Simulation summary

r2SCAN+SOC predicts that SnSi4 [C2/m, #12] has a volume of 22.7 Å³/atom.
r2SCAN predicts that SrCaO2 [R-3m] has a volume of 15.4 Å³/atom.
r2SCAN+rVV10 predicts that MgSO [R3m, #160] (+0.8% isotropic strain within the (0001) plane) has a volume of 14.5 Å³/atom.
PBEsol gives TiSi3O8 [R-3m, #166] (-0.75% isotropic strain within the (11-20) plane) a volume of 18.6 Å³/atom.
PBEsol+D3(BJ) predicts that GaSb has a volume of 27.6 Å³/atom.
PET-OMat-S (machine-learned potential) predicts that VNbC2 [P-6m2] has a volume of 10.5 Å³/atom.
r2SCAN gives BaFe2PAs [I4mm, #107] (uniaxial [110] strain of +2.4%) a volume of 18.8 Å³/atom.
SevenNet-0+D3(BJ) (machine-learned potential) predicts that NaBeSb [P63/mmc, #194] (-1.6% isotropic strain within the (0001) plane) has a volume of 21.7 Å³/atom. In experiments on unstrained NaBeSb (P63/mmc), the volume is 23.10 Å³/atom (diffraction).
PET-MAD-S 1.6 (machine-learned potential) gives TaVCN [P4/mmm, #123] a volume of 10.0 Å³/atom.
LDA predicts that CuSbTe2 [R3m] (at 4 GPa) has a volume of 23.4 Å³/atom.
optB86b-vdW predicts that PdPb2 [I4/mcm, #140] (-0.5% isotropic strain within the (001) plane) has a volume of 23.3 Å³/atom. As measured, unstrained PdPb2 (I4/mcm) has a volume of 22.95 Å³/atom (diffraction).
PBEsol gives Li4NbAu3O8 [C2/m] a volume of 11.5 Å³/atom.
MACE-MPA-0 (machine-learned potential) predicts that Co5Ag2Cu [P3m1] (-1.5% biaxial strain in the (0001) plane) has a volume of 12.8 Å³/atom.
PET-OMat-S (machine-learned potential) predicts that VNbAs2Cl2 [P2/m] has a volume of 21.1 Å³/atom.
PET-OMAD-S (machine-learned potential) predicts that CuH2AsO4 [Pna21] (-1.5% uniaxial strain along [010]) has a volume of 12.1 Å³/atom.
PBEsol gives MgCdZn2O4 [P3m1, #156] (uniaxial [11-20] strain of +0.75%) a volume of 12.9 Å³/atom.